Hf-Rh compound Hf3Rh (Fm-3m, No. 225), on the lattice of Nb3Rh by HSE06 -> density of states within about 0.2 eV of the Fermi level 0.872 states/eV per atom, mean Fermi velocity 5.168 10⁵ m/s
Se (C2/m, No. 12), at 4 GPa by HSE06+D3(BJ) (remark: without LO-TO splitting) -> highest zone-center phonon 228 cm⁻¹; vs observed: Se (chain-structured selenium, P3121) at ambient pressure: highest zone-centre phonon 236 cm⁻¹ (powder, Raman spectroscopy)
AuAgIn4 (P4/mmm) by r2SCAN -> volume 23.8 Å³ per atom
Sc3GeSe2 (Immm, No. 71), +3% uniaxial strain along [100] by r2SCAN -> volume 21.0 Å³ per atom
SrGeSb2O8 (C2/m) by PBEsol -> formation energy -1.63 eV per atom
Sr-Pt-Zn-Al compound SrPt2ZnAl (I-4m2, No. 119) by r2SCAN -> volume 19.7 Å³ per atom
ordered CsNa0.5Li0.5ZnSe2 (C222, No. 21) by PBEsol -> hole mass (harmonic mean over directions) 0.564 m_e, shear modulus (Hill average) 16.06 GPa, Young's modulus (Hill average) 40.00 GPa, Poisson's ratio (Hill average) 0.245, longitudinal speed of sound in a polycrystal 3.180 km/s
BiSbO3 (Pna2_1, No. 33), +3% uniaxial strain along [100], other dimensions held by PBE0-1/3 -> computed smallest direct gap 4.631 eV